We ran PBEsol on ordered Ge₁.₅Sn₁.₅N₄ [No. 166] and found that its electron band mass is 0.14 m0. We ran PBEsol on A15 V3Ge [Pm-3n] and found that its theoretical density is 7.183 g/cc, its ⟨dNN⟩ is 2.423 angstrom, its lattice constant a is 4.706 angstrom and its mean bond length between the V site and its 14 nearest neighbours is 2.735 angstrom. In experiments on it, a = 4.77 Å (A15). We ran SevenNet-l3i5 (machine-learned potential) on HgMn₂SeTe₂ [No. 156] (remark: not the ground state) and found that its mean atomic volume is 31.1 A^3/atom. We ran PBEsol on PtPd₂Ni₃Si₃ [No. 6] ((001) in-plane biaxial strain of -2%) and found that its calculated band-gap energy is 0.00 eV. We ran PBE on ordered Sn₀.₂₅Ge₀.₇₅ [No. 160] (under uniaxial strain of -1% in the [0001] direction) and found that its average DOS within approximately ±0.2 eV of the Fermi level is 0.080 states/eV per atom, its strain energy Es is 0.869 meV/atom and its uniaxial normal stress (compression negative) is -0.999 GPa. When KYTi2O6 [P4/mmm] is calculated with MACE-MPA-0 (machine-learned potential), the mean atomic volume is 11.8 A^3/atom. When InGaAsSb [Pmm2] (-0.8% biaxial strain in the (100) plane) is calculated with PBE, the mean atomic volume is 29.8 A^3/atom. We ran PBE on HfGeSiN4 [Cm] (-2.4% biaxial strain in the (001) plane) and found that its calculated band-gap energy is 1.69 eV. We ran r²SCAN+D3(BJ) on wurtzite InN [P63mc] and found that its mean atomic volume is 15.4 A^3/atom. In experiments on InN (P63mc), the volume is 15.39 Å³/atom (diffraction). We ran LAK on a free-standing 2D crystal of ordered Sb₂Se₁.₅Te₁.₅ and found that its EA is 4.35 eV. When KMgSb [No. 129] is calculated with PET-OMat-S (machine-learned potential), the ΔHf is -0.58 eV/atom. We ran r²SCAN on a free-standing 2D crystal of WTe₂ and found that its calculated band-gap energy is 1.17 eV. We ran MACE-MPA-0 (machine-learned potential) on Hf2V2N3 [R3m] and found that its ΔHf is -1.25 eV/atom. We ran PBE on ScIn2GaN4 [P3m1] (remark: doubtful) and found that its mean clamped-ion dielectric constant is 7.681 and its n∞ (orientational average) is 2.771. We ran SevenNet-l3i5 (machine-learned potential) on Rb₂PdF₆ [No. 225] ((001) in-plane biaxial strain of -1%) and found that its strain energy Es is 0.298 meV/atom and its average in-plane stress (tensile positive) is -0.259 GPa. When RuIn₃ [No. 136] (under uniaxial strain of +3% in the [110] direction) is calculated with PBE (remark: doubtful: the gap is so narrow that the bands may be crossed or inverted), the calculated minimum direct energy gap is 0.426 eV. When Sc₃V₃Bi₂ [No. 38] (P = 2 GPa) is calculated with PBE (remark: doubtful), the average DOS within approximately ±0.2 eV of the Fermi level is 1.155 states/eV per atom. We ran PBE+U on V3MnAu4O12 [Cm] and found that its ΔHf is -1.38 eV/atom. When ScMnSi [No. 189] (without spin polarization) is calculated with r²SCAN (remark: doubtful), the average DOS within approximately ±0.4 eV of the Fermi level is 1.000 states/eV per atom. We ran r²SCAN on W4S7Se [P3m1] (-1% uniaxial strain along [11-20]) and found that its direction-averaged hole mass mh (harmonic mean) is 0.876 m0. We ran MACE-MPA-0 (machine-learned potential) on ordered Al₀.₂₅Ga₀.₇₅N [No. 25] (remark: doubtful: it includes the strain energy of another functional's geometry) and found that its ΔHf is -0.37 eV/atom. When ZrGeSi₂O₈ [No. 12] is calculated with PBEsol (remark: without LO-TO splitting), the maximum zone-center phonon frequency (no LO-TO splitting) is 849 cm⁻¹. When PbSiGe₂ [No. 160] is calculated with PBEsol (remark: doubtful: it includes the strain energy of another functional's geometry), the ΔHf is 0.24 eV/atom. We ran LDA on TaVN2 [P-6m2] (remark: doubtful: it includes the strain energy of another functional's geometry) and found that its ΔHf is -1.57 eV/atom. We ran PBEsol on FeMnPtNi [No. 47] and found that its average DOS within approximately ±0.4 eV of the Fermi level is 0.914 states/eV per atom and its largest atomic spin magnetic moment is 3.096 Bohr magnetons. We ran PBEsol on ZnMnSeTe [No. 166] (without spin polarization) and found that its average DOS within approximately ±0.4 eV of the Fermi level is 1.320 states/eV per atom and its ΔE vs. FM start is 1271 meV per Mn atom. When ordered WS₁.₅Se₀.₅ [No. 8] (under uniaxial strain of -1% in the [010] direction) is calculated with HSE06@PBE, the calculated minimum direct energy gap is 1.982 eV. When Ca₂Ni₅Ga₆Al₆ [No. 166] is calculated with PBE, the lattice constant a is 8.901 angstrom and the lattice parameter c is 13.11 angstrom. When Na₆CSe [No. 187] is calculated with PET-MAD-S 1.6 (machine-learned potential), the elastic modulus C11 is 10.24 GPa, the elastic modulus C12 is 49.30 GPa, the elastic modulus C13 is 8.50 GPa, the elastic modulus C33 is 41.08 GPa and the elastic modulus C44 is 1.77 GPa. When LiCu₃ [No. 139] ((110) in-plane biaxial strain of -1.5%) is calculated with PBE, the perpendicular strain ε⊥ along the (110) normal is 1.337 %. When ordered Si₀.₅Ge₀.₂₅Sn₀.₂₅ [No. 156] (under uniaxial strain of +2.25% in the [11-20] direction) is calculated with PET-OMAD-S (machine-learned potential), the mean atomic volume is 24.2 A^3/atom. We ran r²SCAN on w-AlN ((0001) in-plane biaxial strain of +1.5%, no out-of-plane cell relaxation) and found that its strain energy Es is 7.727 meV/atom and its average in-plane stress (tensile positive) is 7.685 GPa.